Compound & Symmetry & System & Theory & Atomic volume [Å³ per atom] & observed \\
\hline
Ca3Cu2Be2P4 & P-3m1 & - & HSE06 & 18 & - \\
caesium tetrachlorogallate & I-42m & - & PBE & 41 & CsGaCl4 (Pnma): volume 31.91 Å³/atom (diffraction) \\
Tl2NiMnO6 & R-3 & - & r²SCAN+U & 11 & - \\
KAg2PS4 & I-42m & - & r²SCAN+rVV10 & 22 & volume 22.56 Å³/atom (diffraction) \\
Li2CoO3 & P2_1/m & - & r²SCAN+U & 8 & - \\
Cu3Mo2O9 & Pnma & - & r2SCAN & 14 & volume 13.74 Å³/atom (diffraction) \\
Sr7Fe2O10 & R-3m & - & r²SCAN+U & 16 & - \\
KMn2AsS & Pnma & - & r2SCAN & 22 & - \\
TlNi(CN)3 & C2 & no spin & r2SCAN & 19 & - \\
YMn2PdO6 & Cmmm & - & r²SCAN+U & 11 & - \\
LiAuF2 & P4_2/mcm & - & r2SCAN & 15 & - \\
triiron tetraoxide & Imma & - & PBE+U & 11 & Fe3O4 (Fd-3m): volume 10.56 Å³/atom (diffraction) \\
BaSb2O6 & P-31m & - & r²SCANh & 16 & volume 15.59 Å³/atom (294 K, diffraction) \\
Sc6FeZn2 & I4/mmm & - & PBEsol & 19 & - \\
Pa2Mo2O11 & Cmm2 & - & r2SCAN & 19 & - \\
Ti2CdN & P6_3/mmc & - & r2SCAN & 14 & - \\
KTcP & P4/nmm & - & r²SCAN+rVV10 & 27 & - \\
RbBeP & Cmce & - & r²SCAN+rVV10 & 24 & - \\
Li2MnVF6 & P2/c & - & r²SCAN+U & 11 & - \\
PrSeS & P2_1/c & - & PBEsol & 23 & - \\
LiGa2BrCl6 & Cc & - & r²SCAN+rVV10 & 29 & - \\
Cs2Hg2I5Br & P1 & - & r2SCAN & 50 & - \\
Ti2Co4SnSi & R-3m & - & PBE & 13 & - \\
TaWC & P3m1 & - & r2SCAN & 13 & - \\
Rb2MgBr4 & I4/mmm & - & r2SCAN & 34 & - \\
Cu2B2S3 & P31m & - & PBE & 14 & - \\
Bi2Ni5O12 & C2/m & - & r²SCAN+rVV10 & 11 & - \\
Mo2AlC MAX phase & - & - & r²SCAN+rVV10 & 13 & - \\
La2MgFeO6 & P21/c & - & PBE & 12 & - \\
Bi-2212 (BSCCO-2212) & I4/mmm & - & r2SCAN & 14 & - \\
Li3(BH4)I2 & Cmc2_1 & - & PBE & 18 & - \\
LiSb(BO3)2 & P-31c & - & r2SCAN & 10 & - \\